Simulation summary

Q: What does rVV10 give for alpha-tetrathiafulvalene (C₆H₄S₄) (at 1.5 GPa)?
A: The hole mass (harmonic mean over directions) is 1.787 m_e.

Q: What does HSE06 give for Ag7Zr6F31 [R-3] (-1% uniaxial strain along [11-20])?
A: The volume is 13 Å³/atom.
Measurements on unstrained Ag7Zr6F31 (R-3) find a volume of 12.61 Å³/atom (diffraction).

Q: What does r²SCAN give for PbO [Fm-3m] (on the lattice of BaO)?
A: The shear modulus (Hill average) is 22.13 GPa, the Young's modulus (Hill average) is 55.76 GPa, the elastic constant C11 is 53.03 GPa, the elastic constant C12 is 31.49 GPa and the elastic constant C44 is 35.70 GPa.

Q: What does PET-MAD-S 1.6 (machine-learned potential) give for Ag₂Al₅Cu [#65] (-2.25% (010) biaxial strain)?
A: The energy relative to the unstrained cell is 9.554 meV/atom and the mean in-plane stress, positive in tension is -4.487 GPa.